compound  symmetry  system  functional  result  experiment
SbNi₂AlO₆  R3, No. 146  +1% equibiaxial strain in (0001)  PET-OMat-S (machine-learned potential)  mean atomic volume 10.4 Å³/atom  -
Hf₃InN₄  Pm3̄m, No. 221  -  r²SCAN  B0 237 GPa  -
MgPbO₂  P4/nmm, No. 129  under uniaxial strain of +1.6% in the [001] direction  GGA-PBEsol  unit cell dimension a 3.976 Å; length of lattice vector c 9.249 Å; crystal density 5.984 g/cc; mean nearest-neighbour (NN) spacing 2.155 Å; minimum distance from Mg to its nearest neighbors 1.989 Å; longest Mg–X distance (X = first-shell neighbor) 1.989 Å  -
PtAgCuAl  Pmmm, No. 47  uniaxial ε_[010] = +1%, ε⊥ = 0  r²SCAN  mean nearest-neighbour (NN) spacing 2.652 Å; minimum distance from Cu to its nearest neighbors 2.652 Å; longest Cu–X distance (X = first-shell neighbor) 2.859 Å  -
Sr₃Hf₂PbO₉  P3̄m1, No. 164  -  r²SCAN  calculated band-gap energy 3.74 eV  -
TiNiAl₄  Amm2, No. 38  [100]–[001] shear strain: +3%  GGA-PBEsol  mean nearest-neighbour (NN) spacing 2.564 Å; minimum distance from Ti to its nearest neighbors 2.668 Å; longest Ti–X distance (X = first-shell neighbor) 2.955 Å  -
Ni2InSb  P21  at 8 GPa  GGA-PBE  unit cell dimension a 4.922 Å; b 5.045 Å; length of lattice vector c 5.074 Å; crystal density 9.367 g/cc; mean nearest-neighbour (NN) spacing 2.567 Å; minimum distance from In to its nearest neighbors 2.589 Å  -
zinc-blende HgSe  F4̄3m, No. 216  +1.2% equibiaxial strain in (111)  Stillinger-Weber (force field)  softest optical mode frequency at q = 0 (negative if unstable) 212.5 cm-1  -
TaVS₅  Pm, No. 6  at 0.5 gigapascals  LDA  net magnetic moment μ 0.00 μB/atom  -
Ge₂Si₃  R3m, No. 160  +3% equibiaxial strain in (0001)  PET-OMat-S (machine-learned potential)  E_strained − E_unstrained 20.83 meV per atom; direction-averaged in-plane stress σip (positive for tension) 4.847 GPa  -
Au3InGe4  P-3m1  -  GGA-PBEsol  mean atomic volume 20.6 Å³/atom  -
NaNbN₂  R3̄m, No. 166  -  r²SCAN  unit cell dimension a 3.125 Å; length of lattice vector c 16.85 Å; crystal density 5.031 g/cc; mean nearest-neighbour (NN) spacing 2.204 Å  a = 3.144, c = 16.942 Å (single crystal, single-crystal diffraction)